Simulation summary

3R-cuprous ferrite | r²SCAN+U+rVV10 | largest atomic moment: 3.98 μB | magnetisation: 0.00 T | lead of parallel spins over the best other order: -10 meV per magnetic atom [measured: ordered moment = 4.4 μB (for Fe, by neutron diffraction), saturation moment per atom = 1.25 μB (delafossite, rhombohedral, powder, in a saturating field, 8 K, pulsed-field magnetization)]
Mn$_2$SiTi [I4/mmm] | r2SCAN meta-GGA | density: 6.43 g/cm³ | energy above competing phases: 99 meV/atom | cohesive energy: 4.35 eV/atom | states at Fermi level: 0.55 per eV per atom
tetragonal FeO$_4$V$_2$ (001) | r2SCAN meta-GGA | work function: 3.8 eV
AsS$_{15}$Sm$_{16}$ [Im-3m] | DFT (PBEsol) | energy to lift an f electron into the empty bands, in the Hubbard-I limit: 6.2 eV
cesium iron pyrophosphate [P2$_1$/c] | r²SCAN+U | shear modulus: 41 GPa | Young's modulus: 100 GPa
CoNb2N3 [P-62m] | r2SCAN meta-GGA | shear modulus: 124 GPa | Young's modulus: 323 GPa
CdMn$_3$O$_8$Ti$_2$ [P222$_1$] | r²SCAN+U | bulk modulus: 152 GPa
MnGa3O6 [Ibca] | r²SCAN+U | largest atomic moment: 3.32 μB | magnetisation: 0.00 T | lead of parallel spins over the best other order: -2 meV per magnetic atom
Li7Nb2O9 [P-1], start: HSE06 | DFT (HSE06) | band gap of the HSE06 run from which G0W0 starts: 2.93 eV
Ca5GeP2 [P21/c] | r2SCAN meta-GGA | density: 2.65 g/cm³ | energy above competing phases: 33 meV/atom | cohesive energy: 3.71 eV/atom
Ba$_2$NiO$_5$Pd [P2$_1$/c] | r²SCAN+U | density: 6.23 g/cm³ | energy above competing phases: 45 meV/atom
Th$_4$FeCoC$_4$H$_2$ [Pmmm] | r2SCAN meta-GGA | volume: 15 Å³ per atom
BrFe$_9$H$_4$O$_{15}$ [P1] | r²SCAN+U+rVV10 | energy of formation: -1.5 eV per atom
B$_3$N$_5$Sc$_2$ [P2$_1$/c] | r2SCAN meta-GGA | density: 3.26 g/cm³ | energy above competing phases: 72 meV/atom | cohesive energy: 6.68 eV/atom
Ga2RuO7 [P-1] | r²SCAN+rVV10 | energy of formation: -1.4 eV per atom
Fe$_{21}$N$_6$Pd$_7$ [R-3] | r2SCAN meta-GGA | net moment: 1.8 μB per atom